Benchmark for Cs2PdI6 (Fm-3m)

### Lattice constant a
| source | value | notes |
|---|---|---|
| PBEsol | 11.18 Å | calculated |
| r2SCAN | 11.52 Å | calculated |
| measured | 11.332 Å | single crystal, single-crystal X-ray diffraction |